## Ag2GaBSSe3 in #1
r2SCAN+D3(BJ)-ATM results
static εr: 10.3

## Cs3NbSeTe3 in #160
GGA-PBEsol results
static εr: 8.8

## rhombohedral perovskite KNbO3, -1% biaxial strain in the (11-20) plane
r²SCAN results
static εr: 43.4
observed: unstrained KNbO3 (Amm2): static permittivity 700 (293 K, approximate value)

## LiTlSSe in #24
GGA-PBEsol results
remark: doubtful
static εr: 12.6

## pyrochlore Sc2Si2O7, -3% biaxial strain in the (111) plane, other dimensions held
r²SCAN results
static εr: 17.4

## Zr2Pt2GeSi in #160
r²SCAN results
static εr: 19.2

## ordered Hf0.75Ti0.25O2 in #12, -2.4% biaxial strain in the (001) plane
r²SCAN results
static εr: 49.9

## ordered Mg0.5Cd0.5S in #7
r²SCAN results
static εr: 8.9

## ScAlO3 in #161
r²SCAN results
static εr: 14.9

## YAgSSe in #35
r2SCAN+D3(BJ)-ATM results
static εr: 16.9

## InAl3P3As in #156, on the lattice of GaAl3P3As
r2SCAN+D3(BJ) results
static εr: 9.9

## RbNaMgO2 in #15, at 5 GPa
GGA-PBEsol results
static εr: 10.5

## BeZn2STe2 in #44
GGA-PBEsol results
remark: doubtful
static εr: 10.9

## FrCsAt2 in P4/mmm
r²SCAN results
static εr: 7.5

## Ba2SrZn3O6 in #5
GGA-PBEsol results
static εr: 14.5

## InScAl3N5 in #160
GGA-PBEsol results
static εr: 10.7

## Sc5AuS8 in #216
GGA-PBEsol results
remark: doubtful
static εr: 17.2

## NaBaAs in #216
GGA-PBEsol results
static εr: 11.2

## SrV2O6 in C2/m
r²SCAN results
static εr: 21.9

## BiGaSO6 in #149
GGA-PBEsol results
remark: doubtful: two programs disagree under PBEsol
static εr: 34.7

## SrGeSn2O6 in #44
GGA-PBEsol results
static εr: 43.3

## MgCd2ZnS4 in #111
r²SCAN results
static εr: 8.2

## SrHfO3 in Cmcm, +3% biaxial strain in the (010) plane
r²SCAN results
static εr: 86.6
observed: unstrained SrHfO3 (Pnma): static permittivity 31 (ceramic, at 1 MHz)

## ordered Si0.5Ge0.5 in #4, -3% uniaxial strain along [100], other dimensions held
r²SCAN results
static εr: 21.7

## Ba3SiSe3SO in #8
r2SCAN+D3(BJ)-ATM results
static εr: 12.1

## B1 RaS
r²SCAN results
static εr: 13.2

## ilmenite-type MgGeO3 in #148
r2SCAN+D3(BJ)-ATM results
static εr: 10.1
observed: MgGeO3 (Pbca): static permittivity 6.8 (polycrystal, microwave dielectric measurement)

## KZn2BO3Cl2 in #155
r²SCAN results
static εr: 5.0

## AgAlCl3Br in #1
r²SCAN results
static εr: 4.8

## CsAgBr2 in #129
r2SCAN+D3(BJ)-ATM results
static εr: 7.6

## Y2C3N6 in #12, -2.4% biaxial strain in the (001) plane
r²SCAN results
static εr: 10.4

## Al3SbAs2 in #119
GGA-PBEsol results
remark: doubtful
static εr: 12.5